zirconium molybdenum nitride ZrMoN₂ in P6̄m2, #187, (112̄0) surface, thickness t = 4.4 Å / DFT (LDA) (remark: doubtful: it includes the strain energy of another functional's geometry) / surface energy per unit area 2.65 J/m^2
tin titanium oxide SnTi₂O₆ in C2, #5 / DFT-PBE / average bond length from Ti to its 4 closest atoms 1.823 angstrom
gallium niobium carbide GaNbC₂ in P6₃mc, #186, (101̄0) surface, thickness t = 8.9 Å / DFT-PBE / ionization potential (IP) 3.41 eV
Zr₂Rh₄AlPb intermetallic in R3̄m, #166, substitutional tantalum impurity at the zirconium site, on 1 of 8 sublattice sites / DFT-PBEsol / a-axis length 4.467 angstrom / lattice parameter c 22.82 angstrom / average distance from the dopant site to its 7 nearest neighbors 2.635 angstrom / volumetric strain based on volume per atom -0.350 %
MgTiGeO₅ in Amm2, #38, substitutional gold impurity at the magnesium site (site 2 of 2), on 1 of 6 sublattice sites / DFT (r2SCAN) / total spin magnetic moment of the cell 1 Bohr magnetons / maximum local spin moment 0.433 Bohr magnetons
MgSiO3 in C2/m, (100) surface, 15.5 Å film / SevenNet-l3i5 (machine-learned potential) / surface energy per unit area 0.93 J/m^2
indium selenide InSe in R3m, #160, 2D slab, 3 monolayers / PBE+D3(BJ) / cleavage energy Ecl 0.32 J/m^2
RhCo intermetallic in C2/m, #12, (001) surface, thickness t = 3.9 Å / DFT-PBEsol / electronic density of states near the Fermi level (within about 0.2 eV) 1.448 states/eV per atom / spin polarization near EF -27.75 % / maximum local spin moment 1.954 Bohr magnetons
zirconium tantalum carbide Zr₂Ta₅C₇ in P1̄, #2, neutral carbon-site vacancy (site 3 of 4), 28-atom host supercell, chemical potentials taken from the elemental phases / DFT (r2SCAN) / E_f 0.78 eV
SnSiO₄ in P321, #150 / hybrid DFT (HSE06) / calculated bandgap 4.09 eV
Sb₇AsS₁₂ in Pm, #6 / PBE+D3(BJ) / average bond length from Sb to its 3 closest atoms 2.585 angstrom / average bond length from As to its 3 closest atoms 2.442 angstrom
SnSi2CGe2 in P3m1 / DFT-PBE / heat of formation 0.43 eV atom⁻¹
In2GaAlSe4S2 in P1 / DFT-PBE / ΔE_mix vs. R3 In₂GaAlSe₆ and R3 In₂GaAlS₆ 8.634 meV/atom
Sn₅SeTe₄ in R3̄m, #166 / PET-OMat-S (machine-learned potential) / lowest optical phonon frequency at Γ (imaginary shown as negative) -33.88 cm-1
WMo₄ intermetallic in Fmmm, #69, (010) surface, thickness t = 6.7 Å / DFT-PBEsol / electronic density of states near the Fermi level (within about 0.2 eV) 0.912 states/eV per atom
tungstenite (WS₂) in P6₃/mmc, #194 / optB88-vdW / atomic volume 18.5 Å3/atom [experiment: volume 17.68 Å³/atom (diffraction)]
FePtNi2 in Pmmm / EAM (force field) / atomic volume 11.5 Å3/atom
zincblende CdSe / PET-OMat-S (machine-learned potential) / atomic volume 29.9 Å3/atom [experiment: CdSe (P63mc): volume 28.05 Å³/atom (diffraction)]
SnSi₄C₅ in R3m, #160, substitutional nitrogen impurity at the carbon site (site 5 of 5), on 1 of 15 sublattice sites / DFT-PBE / energy of substitution 0.21 eV
PtHgSn intermetallic in F4̄3m, #216, substitutional zinc impurity at the platinum site, on 1 of 8 sublattice sites / DFT-PBEsol / electronic density of states near the Fermi level (within about 0.4 eV) 0.390 states/eV per atom
Ti3Sb in Pm-3n, neutral Ti-on-Sb antisite, 32-atom cell / DFT (r2SCAN) / avg. 1NN radial relaxation around the defect (+ outward, − inward) -0.082 angstrom / largest displacement of a host atom 0.092 angstrom
palladium silicide Pd₂Si in P6̄2m, #189 / DFT-PBE / electronic density of states near the Fermi level (within about 0.4 eV) 0.218 states/eV per atom
lutetium scandium tantalum oxide LuScTa₂O₈ in P2, #3, neutral lutetium antisite on the tantalum site (site 1 of 2), 24-atom host supercell, chemical potentials taken from the elemental phases / MACE-MPA-0 (machine-learned potential) / E_f 3.17 eV
iridium phosphide Ir₂P in Fm3̄m, #225, substitutional antimony impurity at the phosphorus site, on 1 of 8 sublattice sites / PET-OMAD-S (machine-learned potential) / energy of substitution 2.57 eV
vanadium silicide VSi₂, slab cut parallel to the (0001) plane, around 10 angstroms thick, outermost vanadium swapped out for niobium / DFT-PBEsol (remark: doubtful) / average distance from each atom to its closest neighbor 2.493 angstrom / thickness between the outermost atoms 8.569 angstrom / first-neighbor distance from a substitutional site to the film's host atoms 2.549 angstrom
Ga4Al4As3Sb5 in P1, P substituting for Sb (site 5 of 5), 1 in 10 / DFT-PBE / energy of substitution -0.68 eV
SrCaHfGeO₆ in F4̄3m, #216 / DFT-PBEsol / average ε∞ 4.311 / direction-averaged n(0) 2.076 / birefringence (ne − no) 0.000
Ge₄TeS₃ in Pm3̄m, #221 / RPBE / shear modulus (VRH average) 42.22 GPa / polycrystalline Young's modulus (Hill) 100.1 GPa / Poisson's ratio νH in the Hill approximation 0.185 / polycrystalline P-wave velocity 4.825 km/s / polycrystalline transverse sound velocity 2.998 km/s / Debye temperature from elastic constants 347.4 K
IrNiAs in P4/nmm, neutral Ir-on-As antisite, 24-atom cell / DFT-PBEsol / avg. 1NN radial relaxation around the defect (+ outward, − inward) 0.055 angstrom / largest displacement of a host atom 0.143 angstrom
CuPd₅P₂As₂ in Fmm2, #42 / DFT-PBEsol / theoretical density 7.702 g cm⁻³ / average distance from each atom to its closest neighbor 2.370 angstrom / a-axis length 7.683 angstrom / lattice parameter b 8.243 angstrom / lattice parameter c 10.99 angstrom / average bond length from Cu to its 6 closest atoms 2.529 angstrom
Ti₂NbTaAl₈ intermetallic in Cm, #8 / PET-OMAD-S (machine-learned potential) / bulk modulus B0 118 GPa
KO₃Br in R3m, #160 / DFT (r2SCAN) / calculated bandgap 4.20 eV